Simulation summary

Crystal, Symmetry, System, lab value, Method, Remark, Result
HoPdGa4, Cmcm, interstitial H, -, DFT (r2SCAN), 4f moments left out, binding energy of one added H atom -0.59 eV; volume that one added H atom takes up 4.3 Å³; change of the cell's net moment with one H atom added 0.00 μB
PrRu2B, Pnma, -, -, DFT (r2SCAN), -, bulk modulus 154 GPa
orthorhombic BeO₃Zn₂, Cmc2₁, (010)-oriented surface, -, r²SCAN+rVV10, -, ionization energy 6.36 eV
orthorhombic Cu₂RbTaTe₄, Ama2, -, -, hybrid DFT (HSE06), -, theoretical band gap 1.86 eV
hexagonal Au₂Th, P6/mmm, -, volume = 22.25 Å³/atom (diffraction), r²SCAN+rVV10, -, volume 22.4 Å³/atom
monoclinic Fe₄Mg₃O₄₈P₁₆Zn, P2, -, -, r²SCAN+U, -, volume 12.0 Å³/atom
Ni3Ga, Pm-3m, "(111) surface, slab: large", -, RPBE, -, adsorption energy of H by RPBE -0.65 eV
orthorhombic Cu₁₃Li₃, Amm2, -, -, RPBE, relaxed again to a volume 9% larger than its try's, adsorption energy of H by RPBE -0.28 eV
orthorhombic As₃Ni₅Sr, Cmcm, -, -, DFT (r2SCAN), -, density 7.50 g/cm³; energy above competing phases -61 meV/atom; cohesive energy 4.29 eV/atom; states at Fermi level 0.51 per eV per atom
monoclinic As₃In₅Se₃, Cm, neutral vacancy on the selenium sublattice (VSe), -, r²SCANh, -, change of the net moment by a vacancy 0.00 μB
monoclinic O₆Ra₅Y, C2/m, (001)-oriented surface, -, DFT (r2SCAN), -, work function 2.47 eV
tetragonal CdHg₂MgS₄, I4̄2m, hydrogen interstitial defect (Hᵢ), -, "the study of a defect (r²SCAN+rVV10, against HSE06's band edges)", -, "defect's formation energy in mid-gap, under the growth that favours it 0.78 eV"
cubic BeMg₃Te₄, P4̄3m, -, -, DFT (r2SCAN), -, formation energy -0.87 eV/atom
cubic F₃Ge, Fm3̄m, -, -, DFT (r2SCAN), -, bulk modulus 70 GPa
Sr3InO, Pm-3m, -, -, r²SCAN+rVV10, -, largest atomic moment 0.25 μB; magnetisation 0.00 T; size of the spin polarisation at Fermi level 0.00 %; lead of parallel spins over the best other order -11 meV per magnetic atom
hexagonal Ge2Sb2Te5, P-3m1, -, -, "the study of doping limits (r²SCAN+rVV10, against HSE06's band edges)", -, n-type doping limit below the conduction-band bottom 0.61 eV; p-type doping limit above the valence-band top -0.06 eV
La2Ir2Si, C2/c, neutral Ir vacancy, -, DFT (r2SCAN), -, change of the net moment by a vacancy 0.00 μB
tetragonal S₂Si, -, -, -, B3LYP, -, net magnetic moment 0.00 μB/atom
tetragonal Cd₂S₄Si, I4̄2m, -, -, hybrid DFT (HSE06), -, volume 25.0 Å³/atom
InHf6N3, P21/m, (201) surface, -, DFT (PBEsol), -, surface energy 1.70 J/m2
trigonal C₃Ca₂MgO₉, P31c, -, -, G0W0@r²SCAN, -, theoretical band gap by G0W0 8.54 eV
Y2PtSe, R-3m, (10-14) surface, -, r²SCAN+rVV10, -, work function 3.42 eV
Ruddlesden-Popper Ba2SnO4, I4/mmm, -, -, DFT (r2SCAN), -, binding energy of a hydrogen-like donor 26.2 meV; orbital radius of a hydrogen-like donor 15.9 Å; static permittivity that screens a point charge 17.2
olivine-type GdGeNaO₄, -, -, -, DFT (r2SCAN), -, bulk modulus 91 GPa
tetragonal Ge₂MgSc₂, P4/mbm, (210)-oriented surface, -, DFT (r2SCAN), -, surface energy 1.42 J/m2
cubic Nb₃Sb, Pm3̄n, (211)-oriented surface, -, DFT (r2SCAN), "on (211), next to Nb", barrier to splitting adsorbed CH4 in r2SCAN 0.60 eV; barrier to splitting gaseous CH4 in r2SCAN 0.292 eV; energy of CH4's fragments side by side in r2SCAN -0.96 eV; transition-state energy for splitting CH4 in r2SCAN 0.29 eV
triclinic Er₂O₉Se₃, P1̄, (111)-oriented surface, -, DFT (r2SCAN), -, surface energy 0.37 J/m2
SiO2, Cm, V on Si's site, -, the study of a defect in HSE06 (with r²SCAN's lattice and size correction), -, "defect's donor level by HSE06, below the conduction-band bottom 4.91 eV; defect's acceptor level by HSE06, above the valence-band top 4.96 eV; defect's deepest level by HSE06, from the nearer band edge 2.51 eV"
monoclinic BaMn₂O₁₁Ru₄, C2/c, -, -, DFT (r2SCAN), -, volume 11.3 Å³/atom
orthorhombic Al₂CaS₂Se₂, Fddd, -, -, hybrid DFT (HSE06), -, theoretical least direct gap 4.23 eV; theoretical band gap with spin-orbit coupling 4.07 eV; density 3.19 g/cm³; energy above competing phases 0 meV/atom
triclinic Cd₈Mg₇Se₈SrTe₈, P1, -, -, HSEsol, -, theoretical band gap 1.92 eV
rhombohedral AlIn₃O₆, R3̄, -, -, "py-sc-fermi, on r²SCAN's energies with HSE06's band edges", -, "Fermi level at 700 K, above the valence-band top 1.36 eV; log10 of the free holes per cm³ at 700 K 11.7"